DFT results

Formula & Space group & Case & Functional & Remark & Volume [Å³ per atom] & measured \\
\hline
Pb2FeNbO6 & P4/mmm, No. 123 & +1.6% biaxial strain parallel to (001) & GGA-PBEsol & doubtful & 12.6 & - \\
Sb2TiAlO6 & Pmm2, No. 25 & under an applied pressure of 2.5 GPa & PET-OMat-S (machine-learned potential) & - & 12.3 & - \\
LiAuSb & P-43m, No. 215 & - & GGA-PBEsol & - & 21.7 & - \\
CuPt-ordered InGaSb2 & R3m & - & PET-OMAD-S (machine-learned potential) & - & 31.6 & - \\
Pb2SnZr3O9 & P4/mmm, No. 123 & - & GGA-PBEsol & - & 14.2 & - \\
Bi3Se4 & R-3m, No. 166 & uniaxially strained by +1.6% along [11-20] & GFN1-xTB (tight binding) & - & 25.8 & unstrained Bi3Se4 (R-3m): volume 29.67 Å³/atom (diffraction) \\
cubic NbC & - & - & optB88-vdW & - & 11.4 & volume 11.16 Å³/atom (diffraction) \\
orthorhombic ZnGeN2 & Pna21 & +2% biaxial strain in the (001) plane & MACE-MPA-0 (machine-learned potential) & - & 12.2 & unstrained ZnGeN2 (Pna21): volume 11.40 Å³/atom (diffraction) \\
Ga4AsSb3 & P-43m, No. 215 & - & GGA-PBEsol & - & 27.0 & - \\
HfC & P-6m2, No. 187 & - & GGA-PBEsol & - & 12.8 & - \\
R8 Si & R-3 & - & r²SCAN & - & 18.2 & Si (Fd-3m): volume 20.02 Å³/atom (diffraction) \\
Sn2SeTe & C2/m, No. 12 & - & GGA-PBEsol & - & 28.6 & - \\
Ni3CuAl4 & P4/mmm & -1.5% uniaxial strain along [001] & EAM (force field) & - & 13.4 & - \\
ZrNb2N3 & P-3m1, No. 164 & - & GGA-PBEsol & - & 10.9 & - \\
A-La2O3 & - & uniaxially strained by -1.5% along [1-100] & DFT-LDA & - & 15.8 & unstrained La2O3 (Ia-3): volume 18.62 Å³/atom (diffraction) \\
In2GaN3 & P3m1, No. 156 & -4.5% biaxial strain parallel to (0001) & PET-OMat-S (machine-learned potential) & - & 13.7 & - \\